Calculated properties

DFT-r2SCAN run on LaScTa₂O₈ (space group C2), -1% (100) biaxial strain finished: calculated VBM–CBM gap = 4.19 eV
DFT-PBEsol run on SrCu₂O₂ (space group I4₁/amd) finished: total (electronic + ionic) dielectric constant = 14.8
DFT-PBEsol run on KNi₂Se₂ (space group I4/mmm), at a pressure of 12 GPa finished: volume = 16.2 Å^3/atom; vs lab value: KNi2Se2 (I4/mmm) at ambient pressure: volume = 20.49 Å³/atom (300 K, diffraction)
MACE-MPA-0 (machine-learned potential) run on SrAgZnGa (space group R3m) finished: Voigt–Reuss–Hill shear modulus = 19.53 GPa, Young's modulus (Voigt–Reuss–Hill average) = 50.22 GPa, elastic tensor component C11 = 79.13 GPa, elastic tensor component C12 = 33.37 GPa, elastic tensor component C13 = 18.84 GPa, elastic tensor component C33 = 58.79 GPa
DFT-PBEsol run on Mg2Os2P (space group P4/mbm) (remark: without LO-TO splitting) finished: highest-frequency Γ mode without LO–TO splitting = 426 cm^-1
DFT-r2SCAN run on AgIn₂PSe₂ (space group I-4m2), -0.5% (001) biaxial strain finished: lowest ω_opt(Γ) (< 0 if imaginary) = 29.54 cm^-1
DFT (LDA) run on Y₂SeS₂ (space group C2/c) finished: volume = 25.3 Å^3/atom
DFT (LDA) run on CdZn3TeSSe2 (space group Amm2) finished: ΔHf = -0.53 eV/atom
DFT-HSE06 run on GaInNAs (space group Pmn2₁), -2% (001) biaxial strain finished: volume = 18.4 Å^3/atom
rVV10 run on Pt3TeS2Se3 (space group P3m1) (remark: without LO-TO splitting) finished: highest-frequency Γ mode without LO–TO splitting = 290 cm^-1
PBEsol+D3 run on Cu₂Sn (space group P-3m1) finished: average DOS within approximately ±0.2 eV of the Fermi level = 0.320 states/eV per atom
GFN1-xTB (tight binding) run on ordered GaAs₀.₂₅P₀.₇₅ (space group Amm2) finished: maximum zone-centre vibrational frequency of the computational cell = 335.3 cm^-1, ΔH_mix relative to GaAs (P42/mnm) and GaP (P42/mnm) = -12.85 meV per atom
DFT-HSE06 run on PtNi4 (space group I4/m), -3% uniaxial strain along [110] finished: volume = 12.4 Å^3/atom
r²SCAN+rVV10 run on ordered IrCo₂Al₀.₅Ga₂.₅ (space group I4/mmm) finished: volume = 12.3 Å^3/atom
DFT-PBEsol run on MgZrRhZn (space group F-43m) finished: average DOS within approximately ±0.2 eV of the Fermi level = 0.709 states/eV per atom, average band velocity magnitude at EF = 4.107 10⁵ m/s, Voigt–Reuss–Hill shear modulus = 42.63 GPa, Young's modulus (Voigt–Reuss–Hill average) = 114.8 GPa, elastic tensor component C11 = 158.9 GPa, elastic tensor component C12 = 107.9 GPa
PET-OMat-S (machine-learned potential) run on PdNi₂AgSn₂ (space group Cmmm), +2.4% (100) biaxial strain, out-of-plane dimension fixed finished: lowest ω_opt(Γ) (< 0 if imaginary) = 37.53 cm^-1
DFT-HSE06 run on Fe6MnPdB4 (space group Amm2) finished: calculated VBM–CBM gap = 0.00 eV
MACE-MPA-0 (machine-learned potential) run on CuNbVO₆ (space group P1) finished: K0 = 27 GPa
DFT-PBEsol run on Sn₂Si₃C₃ (space group Pm), in the unit cell of Ge₂Si₃C₃ finished: average DOS within approximately ±0.2 eV of the Fermi level = 0.203 states/eV per atom
rVV10 run on Ge₂As₂S₅ (space group P-3m1) finished: lowest ω_opt(Γ) (< 0 if imaginary) = -95.73 cm^-1
DFT-r2SCAN run on β-Nb2C (space group P-31m) finished: ρ_calc = 7.795 g/cm³, average nearest-neighbor distance ⟨dNN⟩ = 2.188 Å, lattice constant a = 5.431 Å, c-axis lattice parameter = 4.949 Å, average distance d_avg from C to the 6 nearest atoms = 2.194 Å; vs lab value: a = 5.417, c = 4.972 Å (hexagonal); Nb2C (hexagonal close-packed L'3, P63/mmc): density = 7.796 g/cm³ (x-ray)
DFT (LDA) run on MnPd₅ (space group P-62m), [1-100], [11-20] shear strain component = +6.75% (remark: not the ground state) finished: net magnetization = 0.76 μ_B/atom
DFT-PBEsol run on HfTi₂Zn₃ (space group P4/mmm) finished: ΔHf = -0.21 eV/atom
DFT-PBEsol run on lithium aluminum selenide (space group I4/mcm) finished: ΔHf = -0.96 eV/atom